Calculated properties

| Crystal | Symmetry | Method | Remark | Bulk elastic modulus [GPa] | measured |
|---|---|---|---|---|---|
| ZrCoNi | Cmcm | DFT (PBEsol) | - | 187 | - |
| CdMg5Se6 | P3m1 | PET-OMat-S (machine-learned potential) | - | 45 | - |
| CaBiSe2F | P4/nmm | SevenNet-l3i5 (machine-learned potential) | - | 46 | - |
| AlPSnS | P3m1 | PET-OMAD-S+D3(BJ) (machine-learned potential) | - | 47 | - |
| BeMg4Te5 | I-4 | DFT (PBEsol) | - | 40 | - |
| CaNiCoC2 | I-4m2 | PET-OMat-S (machine-learned potential) | - | 117 | - |
| Lu3O | P6322 | r2SCAN meta-GGA | - | 78 | - |
| Co4Pd3Ni | Immm | EAM (force field) | - | 175 | - |
| LuAlB2O6 | R-3 | r2SCAN meta-GGA | - | 191 | - |
| CePtSi | P63/mmc | DFT (PBEsol) | - | 125 | - |
| Mg2InN | R-3m | PET-OMat-S (machine-learned potential) | - | 62 | - |
| NpTe | Fm-3m | r2SCAN meta-GGA | doubtful | 55 | bulk modulus 62 GPa |